DFT results

Crystal; Symmetry; Case; lab value; Theory; Remark; Result
Ti3Pb; P63/mmc; on the lattice of Ti3Sn; -; PBEsol; -; "nearest-neighbor distance averaged over all atoms 2.852 Å; mean Pb-site bond distance (CN = 12) 2.924 Å"
Ni2AsBr; P-6m2; at 5 GPa; -; PBEsol; -; (V − V_0)/V_0 -4.831 %
SnCdSb2; P3m1, #156; -; -; PBEsol; -; density of states N(E) averaged over approximately E_F ± 0.2 eV 0.271 states/eV per atom
rutile HfO2; -; -; HfO2 (phase not stated): formation enthalpy -271 kcal/mol (298 K); r²SCAN; doubtful: it includes the strain energy of another functional's geometry; formation enthalpy -3.9 eV per atom
Zr2CaBaO6; P4/mmm, #123; -; -; PBE; doubtful: it includes the strain energy of another functional's geometry; formation enthalpy -3.2 eV per atom
Sn2NiCu3Ag2; R3m, #160; -; -; LDA; doubtful: it includes the strain energy of another functional's geometry; formation enthalpy 0.1 eV per atom
Pb3Zn3S5Te; P3m1; -; -; r²SCAN; -; formation enthalpy -0.6 eV per atom
AlScO3; R3c, #161; -; AlScO3 (perovskite, Pnma): shear modulus 140 GPa (isotropic aggregate value); PBEsol; -; "orientationally averaged effective hole mass (harmonic average) 1.058 mₑ; isotropic shear modulus μ (Hill approximation) 103.3 GPa; modulus of elasticity (Hill average) 262.2 GPa; elastic stiffness c11 383.2 GPa; elastic stiffness c12 177.9 GPa"
Zn2CdMg2O5; R3m, #160; -; -; mBJ; -; calculated min. direct gap 2.361 eV
RuSrO3; P4/mmm, #123; -; RuSrO3 (Pnma): volume 12.08 Å³/atom (diffraction); PBE; -; volume per atom 12 A^3/atom
rock-salt ZrN; -; -; shear modulus 157 GPa (cubic rocksalt), Young's modulus 510 GPa (fcc), C11 471 GPa (295 K, neutron scattering), C12 88 GPa (295 K, neutron scattering); revPBE; -; "density of states N(E) averaged over approximately E_F ± 0.2 eV 0.346 states/eV per atom; mean magnitude of the group velocity on the Fermi surface 9.883 10⁵ m/s; isotropic shear modulus μ (Hill approximation) 144.5 GPa; modulus of elasticity (Hill average) 361.3 GPa; elastic stiffness c11 509.8 GPa; elastic stiffness c12 107.3 GPa"
CGeSi14; P-4m2, #115; -; -; r²SCAN; -; "ρ 2.646 g cm⁻³; nearest-neighbor distance averaged over all atoms 2.217 Å; cell parameter a 7.526 Å; lattice constant c 5.296 Å; mean C-site bond distance (CN = 4) 1.996 Å"